{"formula": "Ga2TeSe", "case": "atomically thin sheet", "xc": "PBEsol+D3(BJ)", "mean 2D Young's modulus [N/m]": 66.08}
{"formula": "In2GaAl3N6", "sg": "Cm", "case": "+0.75% biaxial strain in the (001) plane", "xc": "PBE+D3", "electron effective mass [m_e]": 0.18}
{"formula": "Ga2AlP2Sb", "sg": "P3m1", "xc": "WC", "theoretical electronic band gap [eV]": 0.00}
{"formula": "InGaAl2N4", "sg": "I-4", "case": "uniaxial strain ε = -1.2% along [100]", "xc": "r2SCAN+D3(BJ)-ATM", "static dielectric constant ε0": 9.4}
{"formula": "Ca3In2As4", "sg": "Pnnm", "case": "(010) biaxial strain, ε = +3%", "xc": "PBEsol", "average in-plane stress (σxx + σyy)/2 (tensile > 0) [GPa]": 2.637}
{"formula": "HfZrSe4", "case": "atomically thin sheet", "xc": "PBE", "conduction band minimum below the vacuum level [eV]": 5.16}
{"formula": "Hg2STe", "sg": "P3m1", "xc": "PET-OMat-S+D3(BJ) (machine-learned potential)", "elastic stiffness constant C44 [GPa]": 6.80, "ν_VRH": 0.406, "longitudinal sound velocity vl (polycrystalline) [km s⁻¹]": 2.712, "shear sound speed (polycrystalline) [km s⁻¹]": 1.081, "Debye temperature derived from elastic moduli [K]": 116.6}
{"formula": "Zn2GaAl3O8", "sg": "Cm", "case": "(100) biaxial strain, ε = +2.4%", "xc": "PBEsol", "theoretical electronic band gap [eV]": 2.20}
{"formula": "Al4P2AsSb", "sg": "Pmm2", "case": "at 1.5 GPa", "xc": "PBE", "electron effective mass [m_e]": 0.28}
{"formula": "Nb2TiVO8", "sg": "Pmmm", "case": "+3% biaxial (001) strain at constant perpendicular cell length", "xc": "MACE-MPA-0 (machine-learned potential)", "elastic strain energy [meV/atom]": 27.49, "average in-plane stress (σxx + σyy)/2 (tensile > 0) [GPa]": 11.72}
{"formula": "ZrRuN2", "sg": "P-3m1", "xc": "SCAN", "density of states within about 0.2 eV of the Fermi energy [states/eV per atom]": 0.515}
{"formula": "Hf2TiNbN4", "sg": "Cmmm", "case": "+0.5% biaxial strain in the (001) plane", "xc": "PBEsol", "longest N bond length in the first coordination shell [Å]": 2.258, "perpendicular strain ε⊥ along the (001) normal [%]": -0.341}
{"formula": "ZrSSe", "case": "atomically thin sheet, biaxial strain ε∥ = +2%", "xc": "PBEsol", "remark": "without LO-TO splitting", "highest phonon wavenumber at q = 0 (without LO–TO splitting) [cm^-1]": 306}
{"formula": "In2Al3P4As", "sg": "R3m", "xc": "PBEsol", "mh* (harmonic average over directions) [m_e]": 0.252}
{"formula": "TiAuCu2", "sg": "P4/mmm", "xc": "PBEsol", "unit cell dimension a [Å]": 3.144, "c-axis length [Å]": 5.679, "calculated density [g cm⁻³]": 11.00, "mean nearest-neighbour distance [Å]": 2.630, "shortest Ti–neighbor distance in the first coordination shell [Å]": 2.621, "longest Ti bond length in the first coordination shell [Å]": 3.144}
{"formula": "chromous orthosilicate", "sg": "Fddd", "case": "uniaxial strain ε = +3% along [001]", "xc": "PBE", "longest Si bond length in the first coordination shell [Å]": 1.651, "avg. transverse strain εT [%]": -1.334}
{"formula": "CsGa7", "sg": "R-3m", "case": "+1% uniaxial strain along [0001]", "xc": "PBEsol", "density of states within about 0.4 eV of the Fermi energy [states/eV per atom]": 0.207, "elastic strain energy [meV/atom]": 0.420, "σ (uniaxial, tension positive) [GPa]": 0.808}
{"formula": "Sn2CGe", "sg": "P3m1", "xc": "LAK", "E_f [eV atom⁻¹]": 0.68}
{"formula": "Mn2AsCl", "sg": "P4mm", "xc": "TPSS", "remark": "doubtful", "density of states within about 0.4 eV of the Fermi energy [states/eV per atom]": 0.263}
{"formula": "Sr3ZrTi2O9", "sg": "P4/mmm", "xc": "rigid-ion Morse (force field)", "lowest q = 0 optical phonon frequency ν_opt (minus sign if imaginary) [cm^-1]": 87.72}
{"formula": "Ba4FeVO8", "sg": "Cmmm", "xc": "PBE+U", "volume per atom [Å³ per atom]": 15.5}
{"formula": "YSc2N3", "sg": "P-3m1", "xc": "PBEsol", "E_f [eV atom⁻¹]": -2.24}
{"formula": "CsCrP2Te7", "sg": "C2", "case": "uniaxial strain ε = +1% along [100]", "xc": "PBE", "net magnetization [μB/atom]": 0.27}
{"formula": "alpha-quartz silicon(IV) oxide", "sg": "P3_221", "case": "uniaxial strain ε = +3% along [1-100]", "observed": "unstrained SiO2 (P3221): highest zone-centre phonon = 1157 cm⁻¹ (1.5 K, infrared reflectivity fit)", "xc": "CHGNet 0.3.0+D3(BJ) (machine-learned potential)", "remark": "without LO-TO splitting", "highest phonon wavenumber at q = 0 (without LO–TO splitting) [cm^-1]": 1098}